Simulation summary

* Mg1 O1 Sc3 (Pmmm): PBEsol bulk elastic modulus 77 GPa
* Cl3 I1 Pt1 (C2/m), +2.4% equibiaxial strain in (001): r2SCAN+D3(BJ) cell volume per atom 25.3 Å³/atom
* chalcopyrite AgAlSe2 (I-42d), +1% uniaxial strain along [001]: PET-OMat-S (machine-learned potential) (remark: without LO-TO splitting) highest Γ-point phonon frequency 341 cm-1
* Au3 Hg1 Ta4 Zr4 (I4mm): SOGGA formation energy per atom -0.28 eV per atom
* Mg3 Mn3 Se4 Te2 (P3m1), keeping the Mg3Zn3Se4Te2 lattice: HSE12 maximum local spin moment 4.555 μB
* antifluorite Mg2Si, +1% [111] uniaxial strain: r2SCAN cell volume per atom 21.3 Å³/atom; vs experiment: unstrained Mg2Si (Fm-3m): volume 21.22 Å³/atom (diffraction)
* Be4 S7 Se1 Zn4 (P3m1): HSE06 computed smallest valence-to-conduction band gap at the same k-point 4.117 eV
* C1 Rh3 Sm1 (Pm-3m): PBEsol lattice parameter along the a axis 4.149 Å, mass density 10.95 g/cm3, mean nearest-neighbour (NN) spacing 2.246 Å, average distance from C to its 6 nearest neighbors 2.075 Å
* Al1 B2 N3 (Cm), 7.5 GPa: mTASK computed smallest valence-to-conduction band gap at the same k-point 5.002 eV
* C1 Ge3 Si2 (Imm2), shear strain of +1.5% between the [010] and [100] directions: r2SCAN DOS within ~0.2 eV of E_F 0.025 states/eV per atom, E_strained − E_unstrained 0.722 meV atom⁻¹, shear stress τ 0.863 GPa
* ordered Rb0.5K0.5Br (Fm-3m): LAK cell volume per atom 33.2 Å³/atom
* Br2 Ca2 O2 Zn1 (C2/m): PBEsol cell volume per atom 19.0 Å³/atom
* YZr3 (Pmm2): HSE06 (remark: doubtful: the average over energy may be far from the value at the Fermi level itself, and can even change the other way) DOS within ~0.2 eV of E_F 0.614 states/eV per atom, avg. Fermi velocity v_F 3.687 10⁵ m/s
* Br1 Cl2 I3 Sc2 (P1): r2SCAN+D3(BJ) (remark: without LO-TO splitting) highest Γ-point phonon frequency 311 cm-1
* Ag1 Bi1 O1 Te1 (P4/nmm): MACE-MPA-0 (machine-learned potential) cell volume per atom 21.9 Å³/atom
* Cu2 Sn1 Te3 (Imm2), 3 GPa: SCAN DOS within ~0.2 eV of E_F 0.089 states/eV per atom
* Ru4 Ti1 V3 (Im-3m): r2SCAN computed E_g 0.00 eV
* C3 Ge1 Hf3 Sn1 (Amm2): PBEsol cell volume per atom 18.1 Å³/atom
* Cd1 Cu2 Ge1 Se3 Te1 (Cm): vdW-DF3-opt2 formation energy per atom -0.24 eV per atom
* Fe1 Mn2 Ni1 (Pmm2): MEAM (force field) cell volume per atom 11.9 Å³/atom
* Ta5Nb3 (P4/mmm): HSE06 computed E_g 0.00 eV
* Ag1 Pd1 Ti4 (Cmmm): EAM (force field) (remark: doubtful: it relaxed to a cell whose proportions differ from the given one's by over 8%; without LO-TO splitting) highest Γ-point phonon frequency 272 cm-1
* Pb1 S1 (P21/m), 1.5 GPa: r2SCAN (remark: doubtful) total (electronic + ionic) dielectric constant 32.5; vs experiment: Pb1 S1 (rock salt, Fm-3m) at ambient pressure: static permittivity 170 (300 K)
* VWMoRu (F-43m): r2SCAN C44 114.9 GPa, Poisson's ratio from the Hill-averaged bulk and shear moduli 0.312, speed of sound (longitudinal, polycrystalline) 6.019 km s⁻¹, transverse acoustic velocity v_T in polycrystalline form 3.147 km s⁻¹, Debye characteristic temperature from elastic data 428.4 K
* Hf1 O6 Pd2 (P-31m): vdW-DF-cx (remark: without LO-TO splitting) highest Γ-point phonon frequency 727 cm-1
* Au1 Cu1 Lu10 (I4/mmm), +2.4% [001] uniaxial strain: vdW-DF-C09 DOS within ~0.4 eV of E_F 1.294 states/eV per atom
* Ga2 O3 (Pnnm), keeping the Al2O3 lattice: HSE06 computed E_g 3.44 eV; vs experiment: unstrained Ga2 O3 (beta, monoclinic, C2/m): band gap 4.6 eV (powder, 300 K, diffuse reflectance)
* Sn2SeTe (Pmm2): optB86b-vdW cell volume per atom 30.0 Å³/atom
* Os1 Rh2 Ta1 (P4/mmm): HISS DOS within ~0.2 eV of E_F 0.428 states/eV per atom, avg. Fermi velocity v_F 6.763 10⁵ m/s
* Cu1 Rh1 (P4/nmm): r2SCAN cell volume per atom 12.7 Å³/atom
* ordered Si0.25Ge0.75C (P-43m): AM05 cell volume per atom 11.5 Å³/atom
* Au1 La1 O1 (P4/nmm): PBEsol Hill-averaged shear modulus G_H 22.84 GPa, modulus of elasticity (Hill average) 62.81 GPa, C11 128.1 GPa, C12 58.64 GPa, C13 63.97 GPa, C33 123.2 GPa